DFT results

| Crystal | Symmetry | Functional | Heat of formation [eV atom⁻¹] | measured |
|---|---|---|---|---|
| V2BeB3 | P6_3/mmc | r2SCAN | -0.7 | - |
| Rh3Sn | Pm-3m | PBE | -0.2 | - |
| Be2As2O7 | P-31m | r2SCAN+rVV10 | -1.7 | - |
| Eu2IrPtSn4 | Amm2 | r2SCAN | -0.7 | - |
| Sc6Rh8Pt8Si7 | Fm-3m | r2SCAN | -1.1 | - |
| BaSr2Ti2N5 | I4/mmm | r2SCAN | -1.3 | - |
| Sc3Zr6In | P21/m | r2SCAN | -0.1 | - |
| PdPt3S4 | P42/m | HSEsol | -0.6 | - |
| Mo2HF7 | I4_1md | r2SCAN+U | -2.5 | - |
| WFeSi | Pnma | r2SCAN | -0.2 | - |
| SrAu2Ga2 | Pmmn | r2SCAN | -0.6 | - |
| U2Co3Si | P63/mmc | r2SCAN | -0.4 | - |
| Ti2VH6 | I4/mmm | PBE | -0.4 | - |
| příbramite (CuSbSe2) | Pnma | HSEsol | -0.3 | formation enthalpy = -98.4 kJ/mol (at 298 K, by electromotive force measurements) |
| K3AlSb2 | Ibam | PBE | -0.4 | - |
| V2CH | R-3m | PBE | -0.5 | - |